Co3Mn2RuO8 in C2/m, no. 12 by DFT-r2SCAN → net spin moment 0.50 μB per atom
AuPdIn in P63/mmc, no. 194 by DFT-PBEsol → E_form -0.37 eV/atom
Si6C4SnGe in P1, no. 1 by DFT-PBEsol (remark: doubtful: it relaxed to a cell whose proportions differ from the given one's by over 8%) → mean density of states in a window of roughly ±0.4 eV centred on E_F 0.202 states/eV per atom
K6ZnSe4 in P63mc, no. 186, biaxial ε_∥ = +0.75%, (0001) plane by PET-OMat-S (machine-learned potential) → average volume per atom 33.7 A^3/atom
MoNiSi in F-43m, no. 216 by DFT-PBEsol → net spin moment 0.41 μB per atom
LiHg3 in P63/mmc, no. 194, biaxial ε_∥ = +2.4%, (0001) plane by DFT-PBEsol → out-of-plane strain normal to (0001) -2.902 %
Cd2AsI in P3m1, no. 156 by PBEsol0 → theoretical energy gap 0.98 eV
MgZn7S6Se2 in P3m1, no. 156, biaxial ε_∥ = +1.5%, (0001) plane by DFT-r2SCAN → out-of-plane strain normal to (0001) -0.931 %
Cr3Ge in Pm-3m by DFT-PBEsol → E_form 0.12 eV/atom
CaTiB4C4 in P4/m, no. 83, biaxial ε_∥ = -1%, (001) plane by DFT-PBEsol → mean density of states in a window of roughly ±0.2 eV centred on E_F 0.133 states/eV per atom, E(ε) − E(0) 4.973 meV atom⁻¹, mean in-plane stress (negative in compression) -8.419 GPa
tetragonal SrZrO3 in I4/mcm, -1.2% biaxial strain in the (001) plane by DFT-PBEsol → E(ε) − E(0) 3.931 meV atom⁻¹, mean in-plane stress (negative in compression) -3.607 GPa
ordered Ge0.5Si4.5C2 in Cm, no. 8, biaxial ε_∥ = +1%, (100) plane by PET-MAD-S 1.6 (machine-learned potential) → E(ε) − E(0) 2.488 meV atom⁻¹, mean in-plane stress (negative in compression) 2.732 GPa
GaAl2BN4 in P3m1, no. 156, P = 9 GPa by DFT-PBEsol → ΔV/V -3.758 %
HfW4NbC6 in P3m1, no. 156 by PET-MAD-S 1.6 (machine-learned potential) → wavenumber of the lowest-lying optical phonon at the Brillouin zone centre (negative if imaginary) 53.69 1/cm
PtGe in P63/mmc, no. 194 by SevenNet-0 (machine-learned potential) → average volume per atom 17.9 A^3/atom; vs lab value: PtGe (Pnma): volume = 16.14 Å³/atom (diffraction)
KMnF3 in P4/mmm, no. 123, same cell size and shape as KFeF3 by HSEsol → theoretical energy gap 3.56 eV
corundum-type Cr2O3, biaxial ε_∥ = -2%, (10-10) plane by r2SCAN+rVV10 → largest on-site spin moment 2.779 μB; vs lab value: unstrained Cr2O3 (corundum, R-3c): ordered moment = 2.76 μB (for Cr, extrapolated to 0 K)
LaIr3Si2 in P6/mmm by LDA (VWN) → theoretical energy gap 0.00 eV
AlSc2In2N5 in R3m, no. 160 by PET-OMAD-S+D3(BJ) (machine-learned potential) (remark: without LO-TO splitting) → maximum zone-center phonon frequency (no LO-TO splitting) 678 1/cm
ZnCl2 in R-3m, no. 166, P = 0.5 GPa by PBE+D3(BJ) → ΔV/V -2.086 %
Al3P2As in I-4m2, no. 119 by DFT-PBE (remark: doubtful) → conduction-band effective mass 0.34 m_0
antiperovskite Cr3GaN by DFT (LDA) → mean density of states in a window of roughly ±0.2 eV centred on E_F 1.004 states/eV per atom
Cd3SeTe2 in Imm2, no. 44, biaxial ε_∥ = +0.75%, (001) plane by DFT-PBEsol → conduction-band effective mass 0.05 m_0
CdPbSSe in R3m by DFT (LDA) → average volume per atom 29.5 A^3/atom